Within SevenNet-0 (machine-learned potential), CsRb3K2As2 (space group P3m1) (+1% uniaxial strain along [0001]) (remark: without LO-TO splitting) is found to have a highest optical phonon frequency at Γ of 95 cm⁻¹.
Within DFT (PBEsol), Y3Zn2CdIn6 (space group C2/m) (remark: without LO-TO splitting) is found to have a highest optical phonon frequency at Γ of 191 cm⁻¹.
Zn₂BeSTe₂ (space group P6₃mc, No. 186) was studied in r2SCAN meta-GGA (remark: without LO-TO splitting), where its highest optical phonon frequency at Γ equals 579 cm⁻¹.
Within DFT (PBEsol), tantalum niobium vanadium nitride (Ta₃NbVN₅) (space group P3m1, No. 156) (remark: without LO-TO splitting) is found to have a highest optical phonon frequency at Γ of 641 cm⁻¹.
intermetallic CoCu₅ (space group P4/mmm, No. 123) (at the lattice parameters of CoPt₅) was studied in DFT (PBEsol) (remark: without LO-TO splitting), where its highest optical phonon frequency at Γ equals 147 cm⁻¹.
KHF (space group C2/m) was studied in r2SCAN meta-GGA (remark: without LO-TO splitting), where its highest optical phonon frequency at Γ equals 4262 cm⁻¹.
RbCl₂F (space group P4/mmm, No. 123) (-0.5% uniaxial strain parallel to [100]) was studied in BEEF-vdW (remark: without LO-TO splitting), where its highest optical phonon frequency at Γ equals 423 cm⁻¹.
intermetallic Zn₃Sc₂Os (space group P4/mmm, No. 123) (at the lattice parameters of Mg₃Sc₂Os) was studied in SevenNet-0 (machine-learned potential) (remark: without LO-TO splitting), where its highest optical phonon frequency at Γ equals 191 cm⁻¹.
Bi₂S₂Te (space group C2/m, No. 12) (+1.5% strain along [100], no Poisson relaxation) was studied in rev-vdW-DF2 (remark: without LO-TO splitting), where its highest optical phonon frequency at Γ equals 227 cm⁻¹.
Within r2SCAN meta-GGA, bismuth stannate (Bi₂Sn₂O₇) (space group C2/m, No. 12) (P = 12 GPa) (remark: without LO-TO splitting) is found to have a highest optical phonon frequency at Γ of 722 cm⁻¹.
calcium gold antimonide (CaAu₄Sb₂) (space group R3̄m, No. 166) was studied in HSE06 hybrid DFT (remark: without LO-TO splitting), where its highest optical phonon frequency at Γ equals 156 cm⁻¹.
Within HSE06 hybrid DFT, intermetallic Sc₃Ag₂Zn (space group P4/mmm, No. 123) (remark: without LO-TO splitting) is found to have a highest optical phonon frequency at Γ of 199 cm⁻¹.
Al₂In₂P₃As (space group P4̄m2, No. 115) (+3% uniaxial strain parallel to [110]) was studied in DFT (PBEsol) (remark: without LO-TO splitting), where its highest optical phonon frequency at Γ equals 404 cm⁻¹.
chromium aluminum boride (Cr₈Al₃B) (space group P422, No. 89) was studied in HSE06 hybrid DFT (remark: without LO-TO splitting), where its highest optical phonon frequency at Γ equals 663 cm⁻¹.
hexagonal-diamond germanium (-2% uniaxial strain parallel to [11̄00]) was studied in optB88-vdW (remark: without LO-TO splitting), where its highest optical phonon frequency at Γ equals 278 cm⁻¹. Experimentally, unstrained Ge (4-layer polytype, P63/mmc) has a highest zone-centre phonon of 299 cm⁻¹ (powder, Raman).
Within DFT (PBEsol), InGa3AlSb5 (space group R3m) (+2% biaxial strain in the (0001) plane, other dimensions held) (remark: without LO-TO splitting) is found to have a highest optical phonon frequency at Γ of 304 cm⁻¹.
Within PET-OMat-S (machine-learned potential), Sc₂AsTe (space group P6₃/mmc, No. 194) ((0001) biaxial strain, ε = -1%) (remark: without LO-TO splitting) is found to have a highest optical phonon frequency at Γ of 249 cm⁻¹.
CdBeSSe (space group Pmm2, No. 25) was studied in DFT (PBEsol) (remark: without LO-TO splitting), where its highest optical phonon frequency at Γ equals 512 cm⁻¹.
Within HSE06 hybrid DFT, B2 RuAl (space group Pm-3m) (+3% shear strain between [001] and [110]) (remark: without LO-TO splitting) is found to have a highest optical phonon frequency at Γ of 339 cm⁻¹.
Within r2SCAN meta-GGA, intermetallic VFeCoGa (space group F4̄3m, No. 216) ((001) biaxial strain, ε = +0.8%) (remark: doubtful; without LO-TO splitting) is found to have a highest optical phonon frequency at Γ of 257 cm⁻¹.
Within rVV10, YHTeSe (space group Pm) (remark: without LO-TO splitting) is found to have a highest optical phonon frequency at Γ of 2239 cm⁻¹.
Within HSE06 hybrid DFT, NaLiBe2Sb2 (space group P-3m1) (+3.6% uniaxial strain along [11-20], other dimensions held) (remark: without LO-TO splitting) is found to have a highest optical phonon frequency at Γ of 484 cm⁻¹.
intermetallic MgPd₅ (space group Cmmm, No. 65) (P = 1.5 GPa) was studied in DFT (PBEsol) (remark: without LO-TO splitting), where its highest optical phonon frequency at Γ equals 277 cm⁻¹.
D03 Fe3Ga (space group Fm-3m) was studied in HSE06 hybrid DFT (remark: doubtful; without LO-TO splitting), where its highest optical phonon frequency at Γ equals 254 cm⁻¹.